{"compound": "ScB3O6", "space_group": "Ibam, #72", "method": "HSE06", "calculated E_gap [eV]": 5.86}
{"compound": "Mn3Pd7", "space_group": "C2/m", "system": "(30-1) surface", "method": "r2SCAN+rVV10", "E_surf [J/m2]": 2.03}
{"compound": "hcp Hf", "space_group": "P63/mmc", "method": "r2SCAN", "V/N [Å3/atom]": 22.3, "experiment": "volume = 22.35 Å³/atom (diffraction)"}
{"compound": "Co3O2(BO3)", "space_group": "Pbam, #55", "method": "HSE06", "magnetic moment [μ_B/atom]": 0.33}
{"compound": "Heusler ScAu2In", "method": "linear response in r2SCAN", "electron-phonon coupling constant λ": 0.67}
{"compound": "CaY2Ge4O12", "space_group": "Cmme, #67", "method": "r2SCAN+rVV10", "compression modulus [GPa]": 127}
{"compound": "RbAg3Te2 (rubidium silver telluride)", "space_group": "C2/m, #12", "method": "DD-r2SCANH with spin-orbit coupling", "E_g^dir − E_g (DD-r2SCANH) [eV]": 0.02}
{"compound": "SrGeSe2", "space_group": "Pmc21, #26", "method": "r2SCAN", "volumetric mass density [g/cm³]": 5.01, "decomposition energy (negative if stable) [meV atom⁻¹]": 50, "cohesive energy per atom [eV per atom]": 3.96}
{"compound": "Sc5Ga2O2 (scandium gallium oxide)", "space_group": "Imma, #74", "method": "r2SCAN", "magnetic moment [μ_B/atom]": 0.00}
{"compound": "Ir2ZrSi (iridium zirconium silicide)", "space_group": "Pnma, #62", "system": "(110) surface", "method": "r2SCAN", "electron work function [eV]": 4.64}
{"compound": "CaNb2O6 (calcium niobium oxide)", "space_group": "P21/c, #14", "system": "temperature: 300, grain: 20, mass of: Ca, mass: 87.6", "method": "Boltzmann equation in r2SCAN, with Ca's mass set to 87.6", "average lattice thermal conductivity at room temperature for a grain size of 20 nm (BTE, r2SCAN, atomic mass of one element modified) [W/m-K]": 2.46}
{"compound": "intermetallic MgIr2Sn2", "space_group": "P-3m1, #164", "method": "r2SCAN", "second-largest principal plasma energy ħω_p as a fraction of the largest": 1, "solar absorptance of a flat surface [%]": 46, "visible light transmittance of a film 10 nm thick [%]": 27, "plasmonic quality factor −ε_1/ε_2 at 633 nm": 0.00, "reflectivity at 633 nm [%]": 40, "difference in reflectivity between polarization directions at a wavelength of 633 nm [points]": 9}